BiSbSe2Te in C2/m, ultrathin sheet, 2-layer
functional: PBE+D3(BJ)
cleavage energy E_cl: 0.42 J m⁻²

β-Ga2O3 in C2/m, (100) surface, 11.9 Å film
functional: HSE06@PBE
electron affinity χ: 4.42 eV
experiment: electron affinity = 4 eV (single crystal, (100) face, photoemission spectroscopy)

orthorhombic PtSi
functional: optB88-vdW
remark: doubtful: it includes the strain energy of another functional's geometry
formation energy per atom: -0.58 eV/atom
experiment: formation enthalpy = -120 kJ/mol, or -0.62 eV/atom (298.15 K)

rutile HfO2, (001) surface, d_slab = 8.0 Å
functional: DFT-LDA
calculated smallest valence-to-conduction band gap at the same k-point: 3.123 eV
experiment: bulk HfO2 (phase not stated): smallest direct gap = 5.9 eV

AgCuIn4 in I422, Pt substituting for Ag, 1 in 4
functional: rSCAN
electronic density of states near the Fermi level (within about 0.4 eV): 0.350 states/eV per atom

GeSi2O6 in C222
functional: DFT (PBE)
remark: doubtful
hole conductivity effective mass (directional harmonic mean): 2.663 mₑ

Hg3SnS4 in Cmmm
functional: SevenNet-0 (machine-learned potential)
remark: doubtful: it relaxed to a cell whose proportions differ from the given one's by over 8%
average volume per atom: 23.8 Å³/atom

RhCu5Al6 in Pmmm, neutral Rh-on-Cu antisite (next to 8 Al and 6 Cu), supercell size: 24 atoms, reference: pure elements
functional: r2SCAN meta-GGA
remark: doubtful: it includes the strain energy of another functional's geometry
E_form: -2.17 eV

ordered AlTe0.25Se0.5S0.25 in P3m1, neutral S vacancy, supercell size: 32 atoms, reference: pure elements
functional: PBE+D3(BJ)
E_form: 4.11 eV

ordered Sn0.25Si0.75C in P-43m
functional: HSE06+D3(BJ)
calculated largest gap near E_F: 2.545 eV
calculated E_LUMO − E_HOMO: 2.545 eV

Sc2InN3 in I4/mmm, (110) surface, d_slab = 9.1 Å
functional: DFT (PBEsol)
mean distance to the closest neighbouring atom: 2.198 Å
slab thickness between the outermost nuclei: 6.917 Å
minimum nearest-neighbour distance: 2.152 Å

In2MoO6 in P42/mnm, (001) surface, d_slab = 19.3 Å
functional: DFT (PBEsol)
electron affinity χ: 3.66 eV

BiGaO3 in R32
functional: r2SCAN+rVV10
conduction-band effective mass: 0.48 mₑ

SrBiO2I in Cmcm, (100) surface, d_slab = 11.7 Å
functional: r2SCAN+D3(BJ)
electron affinity χ: 4.20 eV

GaAlO3 in Cm, neutral O vacancy (next to 3 Al), supercell size: 30 atoms, reference: pure elements
functional: SevenNet-0 (machine-learned potential)
E_form: 7.10 eV

ordered Sc0.125In0.375Ga0.5N in P1
functional: DFT (PBEsol)
conduction-band effective mass: 0.13 mₑ

Ga in Cmce
functional: r2SCAN meta-GGA
remark: doubtful
average band velocity magnitude at E_F: 7.698 10⁵ m/s

YSc3InN5 in Imm2
functional: DFT (PBE)
remark: doubtful: it includes the strain energy of another functional's geometry
formation energy per atom: -1.42 eV/atom

PdNi5Al6 in C2/m, (001) surface, d_slab = 6.1 Å
functional: BLYP
electronic density of states near the Fermi level (within about 0.2 eV): 0.560 states/eV per atom

bcc Fe
functional: r2SCAN meta-GGA
electronic density of states near the Fermi level (within about 0.4 eV): 0.709 states/eV per atom
spin polarisation near the Fermi level: -55.54 %
maximum local spin moment: 2.756 μ_B
experiment: ordered moment = 2.2 μB (bcc, for Fe, 0 K, neutron diffraction)

alpha-Mg3Bi2 in P-3m1
functional: DFT (PBE)
average volume per atom: 28.6 Å³/atom

rutile-type IrO2
functional: DFT (PBEsol)
lattice parameter a: 4.472 Å
c lattice constant: 3.154 Å
experiment: a = 4.49, c = 3.14 Å (rutile)

AgCrTiS4 in Imma
functional: DFT (PBEsol)
magnetic moment: 0.43 μB per atom

cubic RbCdF3 in Pm-3m, neutral F vacancy, 40-atom cell
functional: r2SCAN meta-GGA
maximum local spin moment: 0.102 μ_B

ordered Hg0.5Zn0.5F2, film with its surfaces parallel to the (100) planes, ~10 Å slab cut parallel to the {110} planes of the tetragonal parent structure
functional: WC
ionisation energy: 7.72 eV

YSc2AlN4 in R3m
functional: DFT-LDA
C44: 141.6 GPa

MnPtSb in F-43m, (110) surface, d_slab = 11.0 Å
functional: DFT (PBE)
work function Φ: 4.56 eV

VO2 in Pnma
functional: DFT (PBE)
average volume per atom: 16.1 Å³/atom
experiment: VO2 (P21/c): volume = 9.79 Å³/atom (diffraction)

2H-SiC in P63mc, (10-10) surface, 21.4 Å film, hydrogen-capped
functional: DFT (PBE)
nucleus-to-nucleus film thickness excluding hydrogen atoms: 19.59 Å
minimum pair distance r_min (H atoms omitted): 1.881 Å

ordered LuAlGe0.5Si0.5 in Imm2
functional: MACE-MPA-0 (machine-learned potential)
formation energy per atom: -0.49 eV/atom

face-centered cubic Ni, (110) surface, d_slab = 3.7 Å
functional: DFT-LDA
magnetic moment: 0.73 μB per atom

α-As2Se3, ultrathin sheet, 2-layer
functional: r2SCAN+rVV10
electron affinity χ: 3.81 eV